{"compound": "FeCoNi2", "space_group": "F-43m", "method": "rSCAN", "density of states within about 0.2 eV of the Fermi level [states/eV per atom]": 0.968, "mean Fermi velocity [10⁵ m/s]": 2.790, "spin polarisation near the Fermi level [%]": -73.06, "largest spin moment on one atom [μB]": 2.931}
{"compound": "MnIr6Ni5", "space_group": "P4/mmm", "method": "PET-OMat-S (machine-learned potential)", "bulk modulus [GPa]": 251}
{"compound": "ThGa2", "space_group": "I41/amd", "system": "+0.8% biaxial strain in the (001) plane", "method": "MACE-MPA-0 (machine-learned potential)", "lowest optical phonon at the zone centre (negative if imaginary) [cm⁻¹]": 55.54}
{"compound": "InAlN2", "space_group": "P3m1", "system": "+2.4% shear strain between [1-100] and [0001]", "method": "PBE", "mean distance to the nearest neighbour [Å]": 1.985, "shortest distance from Al to its first shell of neighbours [Å]": 1.880, "longest distance from Al to its first shell of neighbours [Å]": 2.013}
{"compound": "TiIr2Al", "space_group": "P4/mmm", "system": "on the lattice of TiCo2Al", "method": "PBE", "calculated band gap [eV]": 0.00}
{"compound": "Ga4C", "space_group": "R-3m", "method": "r2SCAN", "density of states within about 0.4 eV of the Fermi level [states/eV per atom]": 0.204}
{"compound": "AlI3O9", "space_group": "P63", "system": "on the lattice of FeI3O9", "method": "PBE", "calculated band gap [eV]": 3.04}
{"compound": "VHfS4", "space_group": "P2/m", "method": "PBE+D3(BJ)", "calculated band gap [eV]": 0.00}
{"compound": "TaMoC2", "space_group": "P4/mmm", "system": "under uniaxial strain of +2% in the [110] direction", "method": "PBE", "mean transverse strain [%]": -0.332}
{"compound": "Pb2HfTiO6", "space_group": "I4/m", "system": "under biaxial strain of -1.5% in the (001) plane", "method": "PBE", "calculated smallest direct gap [eV]": 2.334}
{"compound": "RbVCl3", "space_group": "P6_3/mmc", "system": "under biaxial strain of +2.25% in the (0001) plane", "method": "LDA", "net moment [μB/atom]": 0.45}
{"compound": "PdPtSe2S2", "system": "two-dimensional structure, uniaxial strain εxx = +2.25%, x ∥ shortest lattice vector", "method": "SCAN", "ionization energy [eV]": 5.56}
{"compound": "LaGaO3", "space_group": "Imma", "system": "+0.75% biaxial strain in the (010) plane", "method": "r²SCAN+D4", "volume [Å³/atom]": 11.8, "experimental value": "unstrained LaGaO3 (Pnma): volume = 11.78 Å³/atom (diffraction)"}
{"compound": "TiMoGe2Si2", "space_group": "C2", "method": "PBEsol", "density of states within about 0.2 eV of the Fermi level [states/eV per atom]": 0.457}
{"compound": "TaCr2CN2", "space_group": "Amm2", "method": "PBE", "calculated band gap [eV]": 0.00}
{"compound": "chromium monoboride", "space_group": "Cmcm", "method": "PBEsol", "volume [Å³/atom]": 8.2, "experimental value": "volume = 8.50 Å³/atom (diffraction)"}